Within B3LYP, Mg4CdS5 (space group R3m) is found to have a calculated widest gap near the Fermi level of 3.648 eV and a calculated gap between filled and empty levels of 3.648 eV.
Arsenic substituting for selenium (As_Se) (site 1 of 3) in trigonal HfSnSSe3 (space group P3m1) (1 out of 12) was studied in LAK (remark: doubtful), where its net spin moment of the cell equals 0.437 μB and its largest spin moment on one atom equals 0.097 μB.
rhombohedral Li5Bi(10-10) (space group R32) (slab thickness = 9.1 Å) was studied in PBE, where its work function equals 2.94 eV.
monoclinic Cd2ZnTe3 (space group Pm) was studied in r2SCAN, where its calculated band gap equals 1.25 eV.
orthorhombic Sn2TiSiO8 (space group Immm) was studied in PBE, where its bulk modulus equals 200 GPa.
Within r2SCAN, the (010) surface of Ti2BC (space group P21/m) (9.1 Å film) is found to have a surface energy of 3.55 J/m².
Within PBEsol, antimony substituting for selenium (Sb_Se) in wurtzite zinc monoselenide (doped at 1 in 18, biaxially strained by +2% in the (0001) plane) (remark: doubtful) is found to have a net spin moment of the cell of 0.245 μB and a largest spin moment on one atom of 0.047 μB.
Within revTPSS, hexagonal lead monotelluride (space group P63/mmc) (remark: doubtful: it includes the strain energy of another functional's geometry) is found to have a formation energy of -0.36 eV per atom. As measured, PbTe (Fm-3m) has a formation enthalpy of -70.6 kJ/mol (at 298 K).
Within PBEsol, palladium substituting for nickel (Pd_Ni) (next to 1 Ge, 6 Ni and 6 Si) in rhombohedral ordered NiGe0.25Si0.75 (space group R3) (12.5% Pd-doped) is found to have a lattice constant a of 6.411 Å, a lattice constant c of 8.028 Å, a mean distance from the doped site to its 13 nearest neighbours of 2.656 Å and a change in volume per atom of 3.162 %.
Within r2SCAN, a sheet of W2MoReSeS7 (remark: doubtful: it includes the strain energy of another functional's geometry) is found to have a formation energy of -0.75 eV per atom.
Sn3SSe5 (space group Cm) was studied in r²SCAN+D3(BJ), where its formation energy equals -0.46 eV per atom.
The (110) surface of B2 ScAl (space group Pm-3m) (11.8 Å film) was studied in PBEsol, where its mean distance to the nearest neighbour equals 2.885 Å, its distance between the film's outermost nuclei equals 9.739 Å and its shortest distance between two atoms equals 2.848 Å.
monoclinic Na2CoRuO4(0 1 0) (space group C2/m) (slab thickness = 7.6 Å) was studied in PBEsol, where its density of states within about 0.2 eV of the Fermi level equals 0.505 states/eV per atom, its spin polarisation near the Fermi level equals -52.15 % and its largest spin moment on one atom equals 2.570 μB.
The neutral sulfur vacancy (V_S) in trigonal ordered GaSe0.75S0.25 (space group P3m1) (32-atom cell, chemical potentials of the pure elements) was studied in MACE-MPA-0+D3(BJ) (machine-learned potential), where its formation energy equals 3.12 eV.
Gallium substituting for zinc (Ga_Zn) (site 1 of 2) in 4H-zinc monosulfide (space group P63mc) (25% Ga-doped) was studied in revPBE, where its calculated widest gap near the Fermi level equals 1.016 eV and its calculated gap between filled and empty levels equals 0.000 eV. When undoped ZnS (4H, P63mc) is measured, the band gap is 3.85 eV.
Within PET-MAD-S 1.6 (machine-learned potential), monoclinic KO3Cl (space group P21/m) is found to have a volume of 17.1 Å³ per atom. Experiment gives it a volume of 17.05 Å³/atom (diffraction).